| compound | symmetry | case | theory | result | experiment |
|---|---|---|---|---|---|
| GaSb3Se4Te2 | - | 2D slab | PBE | unit cell dimension a 4.127 Å; cell length b 6.709 Å; thickness t measured between outermost atomic centres 8.048 Å | - |
| MgO2Zn | P3m1 | N_O defect (next to 3 Mg and 1 Zn), under +0.8% of biaxial strain in the (0001) plane, 16.7% N | PBE | unit cell dimension a 3.326 Å; c-axis lattice parameter 5.179 Å; average of the 4 shortest interatomic distances from the doping site 2.028 Å; change in average atomic volume 0.292 % | - |
| In2S3 | R-3c | - | PBEsol | unit cell dimension a 6.566 Å; c-axis lattice parameter 17.58 Å; density 4.947 g/cc; mean distance to the closest neighbouring atom 2.554 Å; minimum nearest-neighbour distance 2.554 Å | a = 6.561, c = 17.57 Å (diffraction); In2S3 (β, I41/amd): density = 4.61 g/cm³ |
| CdPb3Sn2Te6 | Cmmm | - | PBEsol | unit cell dimension a 6.341 Å; cell length b 18.89 Å; c-axis lattice parameter 6.336 Å; density 7.602 g/cc; mean distance to the closest neighbouring atom 3.097 Å; average distance from Te to its 6 nearest neighbors 3.163 Å | - |
| barium disulfide (BaS2) | C2/c | As_S defect, 25% As | PBE | unit cell dimension a 9.209 Å; cell length b 4.889 Å; c-axis lattice parameter 9.324 Å; average distance from the dopant site to its nearest neighbor 2.269 Å; change in average atomic volume 4.376 % | - |
| TiNbC2 | R-3m | - | PBE | unit cell dimension a 3.122 Å; c-axis lattice parameter 15.26 Å; density 6.373 g/cc; mean distance to the closest neighbouring atom 2.198 Å; minimum nearest-neighbour distance 2.190 Å | - |
| Hf2CN | P2/m | S substituting for N (site 1 of 2), 1 in 6 | r²SCAN | unit cell dimension a 5.684 Å; cell length b 3.273 Å; c-axis lattice parameter 8.018 Å; average of the 6 shortest interatomic distances from the doping site 2.460 Å; change in average atomic volume 3.844 % | - |
| Sn2Se3S | - | Ga substituting for Sn (next to 6 Se) in a sheet, 1 in 12 | PBE | unit cell dimension a 7.596 Å; thickness t measured between outermost atomic centres 3.242 Å; average of the 6 shortest interatomic distances from the doping site 2.644 Å; ΔA_atom/A_atom -1.422 % | - |
| Al2SeS | R3m | Fe substituting for Al (site 2 of 4), 6.25% Fe | PBE+D3(BJ) | unit cell dimension a 3.648 Å; c-axis lattice parameter 47.34 Å; average of the 4 shortest interatomic distances from the doping site 2.378 Å; change in average atomic volume -0.739 % | - |
| AlAsPY | Pmm2 | S_P defect, 1 in 8 | r²SCAN | unit cell dimension a 4.095 Å; cell length b 4.157 Å; c-axis lattice parameter 6.256 Å; average of the 4 shortest interatomic distances from the doping site 2.611 Å; change in average atomic volume -0.446 % | - |
| Hf3S8Zr | P-3m1 | - | rVV10 | unit cell dimension a 3.676 Å; c-axis lattice parameter 23.38 Å | - |
| bismuth oxyselenide (Bi2O2Se) | I4/mmm | - | PBEsol | unit cell dimension a 3.873 Å; c-axis lattice parameter 12.15 Å; density 9.634 g/cc; mean distance to the closest neighbouring atom 2.503 Å; average distance from Se to its 20 nearest neighbors 3.521 Å | a = 3.88, c = 12.16 Å (tetragonal layered) |
| ScGa2AlN4 | P-42m | C substituting for N, 6.25% C | PBEsol | unit cell dimension a 4.590 Å; c-axis lattice parameter 4.528 Å; average of the 4 shortest interatomic distances from the doping site 2.030 Å; change in average atomic volume 0.761 % | - |
| Co2CrSi | Fm-3m | - | PBE | unit cell dimension a 5.634 Å | - |
| α-titanium tribromide | - | - | PBE+D3(BJ) | unit cell dimension a 6.294 Å; c-axis lattice parameter 18.55 Å; density 4.504 g/cc; mean distance to the closest neighbouring atom 2.568 Å; avg. interlayer spacing 6.182 Å | a = 6.47 Å (BiI3 type), density = 4.24 g/cm³ (rhombohedral, X-ray diffraction) |
| Al3As5In3P | P3m1 | - | PBE | unit cell dimension a 4.168 Å; c-axis lattice parameter 20.62 Å | - |
| L10 GaTi | - | - | PBEsol | unit cell dimension a 2.785 Å; c-axis lattice parameter 3.922 Å; density 6.420 g/cc; mean distance to the closest neighbouring atom 2.779 Å; minimum nearest-neighbour distance 2.779 Å | - |
| tantalum tetratelluride (TaTe4) | C2/c | Ti_Ta defect, 1 in 6 | PBE | unit cell dimension a 9.383 Å; cell length b 9.391 Å; c-axis lattice parameter 6.935 Å; average of the 8 shortest interatomic distances from the doping site 2.884 Å; change in average atomic volume 0.072 % | - |
| AlRe3 | Fm-3m | - | PBEsol | unit cell dimension a 6.116 Å; density 17.01 g/cc; mean distance to the closest neighbouring atom 2.648 Å; average distance from Re to its 8 nearest neighbors 2.648 Å | - |
| Co3RhSi4 | R3 | Ga_Si defect (next to 6 Co, 1 Rh and 6 Si), 1 in 16 | PBE | unit cell dimension a 6.377 Å; c-axis lattice parameter 7.913 Å; average of the 13 shortest interatomic distances from the doping site 2.641 Å; change in average atomic volume 0.846 % | - |
| rutile vanadium dioxide | - | F_O defect, 12.5% F | PBEsol | unit cell dimension a 4.560 Å; c-axis lattice parameter 2.848 Å; average of the 3 shortest interatomic distances from the doping site 2.095 Å; change in average atomic volume 2.663 % | - |
| C2Ge2Si3Sn | Pmm2 | P_C defect (next to 4 Si), 1 in 8 | PBEsol | unit cell dimension a 3.225 Å; cell length b 3.833 Å; average of the 4 shortest interatomic distances from the doping site 2.297 Å; change in average atomic volume 4.118 % | - |
| GaIn3SSe3 | P3m1 | Sb_Se defect (site 2 of 3), 1 in 12 | PBE+D3(BJ) | unit cell dimension a 3.931 Å; c-axis lattice parameter 16.47 Å; average of the 3 shortest interatomic distances from the doping site 2.824 Å; change in average atomic volume 0.896 % | - |
| cubic aluminum fluoride | - | - | r²SCAN | unit cell dimension a 3.592 Å; density 3.008 g/cc; mean distance to the closest neighbouring atom 1.796 Å; average distance from F to its 2 nearest neighbors 1.796 Å | AlF3 (trigonal, R-3c): density = 3.1 g/cm³ |
| BaCd11 | I4_1/amd | Hg_Cd defect (site 2 of 3), 1 in 22 | r²SCAN | unit cell dimension a 12.09 Å; c-axis lattice parameter 7.782 Å; average of the 12 shortest interatomic distances from the doping site 3.244 Å; change in average atomic volume 0.262 % | - |
| CdSSeZn | R3m | - | PBEsol | unit cell dimension a 4.048 Å; c-axis lattice parameter 19.88 Å | - |
| Y3Au2 | - | (100) film, about 8 Å thick | PBEsol | unit cell dimension a 3.753 Å; cell length b 8.055 Å; mean distance to the closest neighbouring atom 2.904 Å; thickness t measured between outermost atomic centres 6.270 Å | - |
| CHf2N3Ti2 | R-3m | P_N defect (next to 3 Hf and 3 Ti), 8.33% P | PBEsol | unit cell dimension a 3.143 Å; c-axis lattice parameter 30.55 Å; average of the 6 shortest interatomic distances from the doping site 2.361 Å; change in average atomic volume 3.345 % | - |
| CaF2-type cobalt disilicide | - | Zn_Si defect, 1 in 16 | PBEsol | unit cell dimension a 5.344 Å; average of the 4 shortest interatomic distances from the doping site 2.377 Å; change in average atomic volume 0.976 % | - |
| lead scandium tantalate (Pb2ScTaO6) | Amm2 | Sb_Pb defect, 1 in 6 | PBE | unit cell dimension a 8.338 Å; cell length b 5.792 Å; c-axis lattice parameter 5.854 Å; average of the 3 shortest interatomic distances from the doping site 2.050 Å; change in average atomic volume -0.717 % | - |
| AlCTaTi | P-3m1 | Si_Al defect, 1 in 8 | PBEsol | unit cell dimension a 3.055 Å; c-axis lattice parameter 13.63 Å; average of the 12 shortest interatomic distances from the doping site 2.925 Å; change in average atomic volume -0.846 % | - |
| AsB2Sb | P-4m2 | - | PBE | unit cell dimension a 3.561 Å; c-axis lattice parameter 5.058 Å; density 5.651 g/cc; mean distance to the closest neighbouring atom 2.157 Å; average distance from Sb to its 4 nearest neighbors 2.242 Å | - |